DFT results

- Cs3La2PaS6 (C2/m): HSE06 computed band gap 0.00 eV
- Sr2Np2N5 (Ima2): HSE06 computed band gap 1.80 eV
- K2NpHfO6 (Fm-3m): r2SCAN computed band gap 2.13 eV
- Rb2OsO3 (P63/m): HSE06 computed band gap 3.23 eV
- C10H22I2N10NiS2 (P-1): HSE06 computed band gap 4.95 eV
- Cu2GaAlTe4 (I-4): HSE06 computed band gap 1.59 eV [expt.: Cu2GaAlTe4 (alloy, I-42d): band gap 1.65 eV (film, optical absorption)]
- ZnAl2O4 spinel (Fd-3m): GW (G0W0 from r²SCAN) computed band gap 7.21 eV
- Cs2LiLaAt6 (Fm-3m): HSE06 computed band gap 3.58 eV
- FrHfCl14 (P1): HSE06 computed band gap 0.07 eV
- Pt2InAl (Pmmm): r2SCAN computed band gap 0.00 eV
- Sr3CaCu (Pm-3m): r2SCAN computed band gap 0.00 eV
- Cs2AuIF8 (Immm): HSE06 computed band gap 3.32 eV